Calculated properties

Within Ziman's formula (on r²SCAN's electron-phonon coupling, with PBEsol's spin-orbit correction), intermetallic SrHgAl (Imm2, no. 44) is found to have a (1/ρ)(dρ/dT) of the phonon-limited resistivity at 300 K in r2SCAN with any SOC correction of 0.355 % per K.

Within DFT (r²SCAN), alpha-VO(SO4) (start: r²SCAN) is found to have a r2SCAN mean-field band gap underlying one-shot GW of 1.35 eV.

Within Meep, on r²SCAN+U with the gap of HSE06, the potassium chromium oxide K2CrO3 (Cmc21, no. 36) is found to have a polarization extinction ratio (PER) of the wire grid at 248 nm of 2.2 dB and a WGP transmittance at 248 nm of 84 %.

perovskite LaZrO2N was studied in hybrid DFT (HSE06), where its calculated band gap equals 2.8 eV. In the lab, it shows a band gap of 2.8 eV.

the manganese vanadium oxide Mn3V2O8 (Cmce, no. 64) was studied in Meep, on r²SCAN+U with the gap of HSE06, where its polarization extinction ratio (PER) of the wire grid at 365 nm equals 6.4 dB and its WGP transmittance at 365 nm equals 85 %.

Within DFT (r2SCAN), the (102) surface of Cu2GaBS4 (I-4) is found to have a surface energy γ of 0.5 J m-2.

the strontium thulium oxide SrTm2O4 (Pnma, no. 62) was studied in DFT (r2SCAN), where its mass density equals 8.31 g cm⁻³ and its decomposition energy (negative if stable) equals -20 meV atom⁻¹.

Within hybrid DFT (HSE06), Ag2MgSiTe4 (I-4, no. 82) is found to have a calculated minimum direct band gap of 1.75 eV.

the barium indium oxide Ba3In2O6 (I4/mmm, no. 139) was studied in DFT (r2SCAN), where its εs equals 22.

Within HSE06, on the structure from r²SCAN+U, the iron oxide FeO (C2/c, no. 15) is found to have an electronic contribution to the dielectric constant of 4.90. Experiment gives FeO (Fm-3m) an electronic permittivity of 11.13 (298 K, IR reflectivity).

Within DFT (r2SCAN), V3Te (Pm-3n) is found to have a bulk modulus B0 of 191 GPa.

Within DFT (r2SCAN), the copper manganese gallium sulfide CuMnGaS3 (I-42d, no. 122) (temperature: 300) (remark: without scattering by spins) is found to have a largest eigenvalue of κ_lat (r2SCAN, phonon BTE, T = 300 K) of 7.74 W/(m K), a lattice contribution to the thermal conductivity at 300 K (directional average, single isotope per element, r2SCAN + BTE) of 7.12 W/(m K), a lattice thermal conductivity along the a axis at 300 K from the Boltzmann transport equation with r2SCAN of 7.74 W/(m K), a phonon thermal conductivity along b at 300 K from r²SCAN Boltzmann transport calculations of 7.74 W/(m K) and a phonon thermal conductivity along the c axis at 300 K from r2SCAN Boltzmann transport calculations of 5.76 W/(m K).

Within DFT (r2SCAN), the samarium manganese tin germanide SmMn6Sn4Ge2 (P6/mmm, no. 191) is found to have a heat of formation of -0.2 eV atom⁻¹.

Within hybrid DFT (HSE06), the lithium dysprosium tungsten oxide LiDyW2O8 (P2/c, no. 13) is found to have a mean atomic volume of 12 Å³/atom.

Within a thermal average over PBEsol's bands (fitted to HSE06's), ordered Ga0.25Al0.75N (Pm, no. 6) is found to have an electron conductivity effective mass (HSE06) of 0.295 mₑ.

intermetallic Nd11Au4In9 (Cmmm, no. 65) was studied in DFT (r2SCAN), where its bulk modulus B0 equals 62 GPa.

Within Meep, on r²SCAN, the titanium boride TiB (Pnma, no. 62) (gap: HSE06) is found to have a mask-induced best-focus difference between two pitches of 7.7 nm and a contrast for dense lines and spaces on the mask of 93.9 %.

The (0001) facet of cadmium tin arsenide CdSn2As2 (R-3m, no. 166) was studied in r²SCAN+rVV10, where its vacuum work function equals 4.5 eV.

the zirconium rhodium phosphide ZrRhP (Pnma, no. 62) was studied in DFT (r2SCAN), where its mass density equals 8.15 g cm⁻³, its decomposition energy (negative if stable) equals -187 meV atom⁻¹, its energy of cohesion equals 6.23 eV atom⁻¹ and its DOS(EF) equals 0.08 per eV per atom.

intermetallic Sc3In (Pm-3m, no. 221) was studied in DFT (r2SCAN), where its mean atomic volume equals 23 Å³/atom. In the lab, Sc3In (P63/mmc) shows a volume of 23.13 Å³/atom (diffraction).

Within rev-vdW-DF2, La4ZnTe3 (Cmmm) is found to have a heat of formation of -1.2 eV atom⁻¹.

intermetallic Sc2Pt (Pnma, no. 62) was studied in DFT (r2SCAN), where its degree of current spin polarization (negative when minority-spin dominated) equals 0.00 %, its smallest principal plasma frequency equals 1.62 eV, its ħω_p (largest principal component) equals 2.50 eV, its ρ × λ equals 21.7 10⁻¹⁶ Ω m², its ρλ along the best axis equals 16.5 10⁻¹⁶ Ω m² and its resistivity × electron MFP, worst axis equals 36.0 10⁻¹⁶ Ω m².

the iron antimonide FeSb4 (C2/m, no. 12) (temperature: 300) was studied in Boltzmann equation in PBEsol, where its mean relative phonon linewidth at 300 K (BTE, PBEsol) equals 0.75 % and its relative contribution of phonon coherences to the lattice thermal conductivity at 300 K (BTE, PBEsol) equals 0.39 %.

the bismuth oxide BiO2 (C2/c, no. 15) was studied in r²SCANh, where its heat of formation equals -1.1 eV atom⁻¹.